{"formula": "Hf3TiO8", "sg": "P-4m2", "case": "at 12 GPa", "xc": "DFT (PBE)", "lattice constant a [Å]": 3.505, "lattice constant c [Å]": 10.15, "density [g/cm³]": 9.472, "mean distance to the nearest neighbour [Å]": 2.024, "shortest distance from Hf to its first shell of neighbours [Å]": 2.032, "longest distance from Hf to its first shell of neighbours [Å]": 2.043}
{"formula": "Cs2Pb2Br3I3", "sg": "Cmmm", "xc": "SevenNet-0 (machine-learned potential)", "volume [Å³ per atom]": 48}
{"formula": "CdAg2Sn", "sg": "Fm-3m", "xc": "DFT (PBEsol)", "volume [Å³ per atom]": 20}
{"formula": "H2NiO2", "sg": "P-3m1", "case": "+1.5% biaxial strain in the (0001) plane, other dimensions held", "xc": "rev-vdW-DF2", "lowest optical phonon at the zone centre (negative if imaginary) [cm⁻¹]": 305.0}
{"formula": "CaCuF4", "sg": "I4/mcm", "case": "lattice fixed to that of CaFeF4", "xc": "DFT (PBEsol)", "mean distance to the nearest neighbour [Å]": 1.982, "mean distance from the Cu site to its 4 nearest neighbours [Å]": 1.908}
{"formula": "Ba2ZrRuO6", "sg": "P4/mmm", "xc": "MACE-MPA-0 (machine-learned potential)", "bulk modulus [GPa]": 158}
{"formula": "rocksalt indium monoselenide", "sg": "Fm-3m", "xc": "rev-vdW-DF2", "longitudinal speed of sound in a polycrystal [km/s]": 3.451, "transverse speed of sound in a polycrystal [km/s]": 1.632, "elastic Debye temperature [K]": 184.8, "lab value": "InSe (hexagonal): Debye temperature = 190 K"}
{"formula": "YSc2InN4", "sg": "P4mm", "case": "under 2.5 GPa pressure", "xc": "HSE06 hybrid DFT", "calculated band gap [eV]": 1.4}
{"formula": "BaCaTi2O6", "sg": "P4/mmm", "case": "+2.25% uniaxial strain along [100], other dimensions held", "xc": "DFT (PBEsol)", "energy relative to the unstrained cell [meV/atom]": 5.387, "uniaxial stress, positive in tension [GPa]": 6.548}
{"formula": "orthorhombic germanium monosulfide", "xc": "revPBE", "hole mass (harmonic mean over directions) [m_e]": 0.544, "lab value": "hole mass = 1.59 m_e (orthorhombic layered, along b, 77 K, ARPES)"}
{"formula": "Zn2Cd2SeTe3", "sg": "C2", "xc": "PET-OMAD-S+D3(BJ) (machine-learned potential)", "bulk modulus [GPa]": 52}
{"formula": "GeSi4C5", "sg": "I-4", "case": "-3% uniaxial strain along [110], other dimensions held", "xc": "mBJ", "calculated smallest direct gap [eV]": 2.678}
{"formula": "4H-silicon carbide", "case": "under 10 GPa pressure", "xc": "PBE0@PBE", "calculated smallest direct gap [eV]": 5.101, "lab value": "SiC (3C, F-43m) at ambient pressure: smallest direct gap = 6.0 eV (298 K)"}
{"formula": "titania (anatase)", "xc": "DFT (PBE)", "static dielectric constant": 59, "lab value": "static permittivity = 31 (anatase, 298 K, at 1 MHz)"}
{"formula": "ScInAl2N4", "sg": "P2/m", "xc": "PET-MAD-S 1.6 (machine-learned potential)", "formation energy [eV per atom]": -1.2}
{"formula": "Bi2RuCoO6", "sg": "C2/m", "case": "under 3 GPa pressure", "xc": "HSE06 hybrid DFT", "remark": "doubtful", "largest spin moment on one atom [μB]": 2.578}